Calculated properties

At the HLE16 level, Pb3CdSeTe3 (space group Amm2) shows a theoretical minimum vertical band gap of 1.549 eV.

At the r²SCAN level, hcp elemental iron (space group P6₃/mmc, no. 194) (remark: doubtful: two programs disagree under PBEsol) shows a transverse wave speed cT in a polycrystalline solid of 4.590 km/s and a ΘD (elastic) of 706.8 K. In the lab, Fe (Im-3m) shows a transverse speed of sound of 3230 m/s (from measured elastic properties). In the lab, Fe (α, Im-3m) shows a Debye temperature of 467 K (bulk).

According to HSE06, GeMgSe₂ (space group P3̄m1, no. 164) has a theoretical minimum vertical band gap of 1.367 eV.

At the MACE-MPA-0 (machine-learned potential) level, MgGa₂Ge₂ (magnesium gallium germanide) (space group I4/mmm, no. 139) shows a wavenumber of the lowest-lying optical phonon at the Brillouin zone centre (negative if imaginary) of -44.00 cm-1.

At the r²SCAN level, Sc2InGaO6 (space group P-3m1) shows a formation energy per atom of -2.7 eV/atom.

At the r²SCAN level, CNORb (space group R3m, no. 160) shows a theoretical minimum vertical band gap of 4.983 eV.

At the r²SCAN level, AgFPbTe (space group P4/nmm, no. 129) (remark: without LO-TO splitting) shows a highest-frequency Γ mode without LO–TO splitting of 230 cm-1.

According to WC, SrTa2S5O (space group Cm) (+2% uniaxial strain along [001]) has a theoretical energy gap of 1.2 eV.

According to MS-PBEl, Al₄As₄BSb (space group I4̄m2, no. 119) has an average volume per atom of 23 Å³/atom.

At the PBEsol level, AsLa₂PZn₂ (space group C2/m, no. 12) shows a formation energy per atom of -0.9 eV/atom.

According to LDA, BrOSr (space group C2/m, no. 12) has a wavenumber of the lowest-lying optical phonon at the Brillouin zone centre (negative if imaginary) of 64.05 cm-1.

According to LDA, boron nitride (space group Fmm2, no. 42) has an average volume per atom of 9 Å³/atom. Experiment gives BN (F-43m) a volume of 5.91 Å³/atom (diffraction).

At the r2SCAN+rVV10 level, MnV3Se8 (space group P-3m1) (remark: doubtful: the cell and its end members may not have kept one structure) shows a ΔH_mix relative to MnSe₂ (P3̄m1) and VSe₂ (P3̄m1) of 3.010 meV per atom.

At the HSE06 level, Ca3CoC4 (space group C2/m) (-1% biaxial strain in the (100) plane) shows a density of states within about 0.2 eV of the Fermi energy of 0.216 states/eV per atom.

According to WC, intermetallic Ta₄NbV₂ (space group Cmmm, no. 65) has a density of states within about 0.4 eV of the Fermi energy of 1.022 states/eV per atom.

According to optB86b-vdW, intermetallic TaVSn (space group Imma, no. 74) has a density of states within about 0.4 eV of the Fermi energy of 0.848 states/eV per atom.